First-principles data

compound; symmetry; case; experimental value; method; remark; result
HgSO₄; Pmn2₁; In at the Hg position, 25% In doping; -; PBEsol; doubtful; lattice parameter a 6.662 angstrom
wurtzite MgTe; P63mc; -; a = 4.54, c = 7.39 Å (wurtzite, 298 K), density = 3.85 g/cm³ (wurtzite); PBE; -; "lattice parameter a 4.607 angstrom; c 7.499 angstrom; density ρ 3.660 g/cm³; mean nearest-neighbour (NN) spacing 2.817 angstrom; minimum nearest-neighbour distance 2.817 angstrom"
SiGe; Cm; -; -; PBEsol; -; "lattice parameter a 6.804 angstrom; unit-cell parameter b 11.78 angstrom; c 3.938 angstrom"
TiNbAl6; C2/m; -; -; LDA; -; "lattice parameter a 9.324 angstrom; unit-cell parameter b 3.782 angstrom; c 7.573 angstrom"
GeSi₄C₅; P3m1; Ga at the Ge position, sublattice concentration 1/4; -; PBE; -; "lattice parameter a 3.131 angstrom; c 12.88 angstrom; average distance from the dopant site to its 4 nearest neighbors 2.020 angstrom; relative change in volume per atom 0.289 %"
Fe₂As; P4/nmm; -; a = 3.627, c = 5.973 Å (Cu2Sb type); PBEsol; -; "lattice parameter a 3.571 angstrom; c 5.778 angstrom"
α-CdSO₄; Pmn2₁; -; a = 6.558, b = 4.698, c = 4.719 Å (diffraction, on the paper's own axes), density = 4.691 g/cm³ (293 K); PBE; -; "lattice parameter a 6.571 angstrom; unit-cell parameter b 4.870 angstrom; c 4.898 angstrom; density ρ 4.418 g/cm³; mean nearest-neighbour (NN) spacing 1.624 angstrom; minimum nearest-neighbour distance 1.483 angstrom"
WNbNaO₆; R3; -; -; PBE; -; "lattice parameter a 5.497 angstrom; c 13.65 angstrom"
Fe2Pt3Ni3; P4mm; Au substituting for Ni (next to 4 Fe, 6 Ni and 2 Pt), 8.33% Au; -; PBEsol; -; "lattice parameter a 3.757 angstrom; c 7.255 angstrom; average distance from the dopant site to its 12 nearest neighbors 2.644 angstrom; relative change in volume per atom 1.802 %"
PtTiSe₂Te₂; Pm; -; -; r²SCAN+D3(BJ); -; "lattice parameter a 6.219 angstrom; unit-cell parameter b 3.743 angstrom; c 6.256 angstrom; density ρ 7.483 g/cm³; mean nearest-neighbour (NN) spacing 2.572 angstrom; lattice parameter β (conventional cell) 90.02 °"
Sn6Ge3Si5; Cm; Sb substituting for Sn (site 2 of 6), 16.7% Sb; -; r2SCAN; -; "lattice parameter a 18.54 angstrom; unit-cell parameter b 4.257 angstrom; c 10.11 angstrom; average distance from the dopant site to its 4 nearest neighbors 2.791 angstrom; relative change in volume per atom 0.473 %"
Ga₄Ni₃; C2/m; -; -; PBE; -; "lattice parameter a 11.61 angstrom; unit-cell parameter b 3.847 angstrom; c 4.832 angstrom; density ρ 7.295 g/cm³; mean nearest-neighbour (NN) spacing 2.437 angstrom; lattice parameter β (conventional cell) 106.3 °"
Al₂NP; R3m; Ge at the P position, 7.69% Ge doping; -; PBE; -; "lattice parameter a 3.448 angstrom; c 17.71 angstrom; average distance from the dopant site to its 4 nearest neighbors 2.384 angstrom; relative change in volume per atom -0.571 %"
CdPb₄Te₅; I4/m; I at the Te position (next to 2 Cd and 4 Pb), sublattice concentration 1/20; -; r2SCAN; -; "lattice parameter a 10.17 angstrom; c 6.526 angstrom; average distance from the dopant site to its 6 nearest neighbors 3.397 angstrom; relative change in volume per atom 0.630 %"
Sn₂S₃Se; Imm2; Al at the Sn position (next to 5 S and 1 Se), 12.5% Al doping; -; PBEsol; -; "lattice parameter a 7.076 angstrom; unit-cell parameter b 7.554 angstrom; c 10.42 angstrom; average distance from the dopant site to its 6 nearest neighbors 2.467 angstrom; relative change in volume per atom -2.737 %"
ZrHf₃S₄Se₄; P3m1; Cl at the S position (next to 3 Hf), sublattice concentration 1/12; -; PBE+D3(BJ); -; "lattice parameter a 7.312 angstrom; c 5.943 angstrom; average distance from the dopant site to its 3 nearest neighbors 2.687 angstrom; relative change in volume per atom -0.135 %"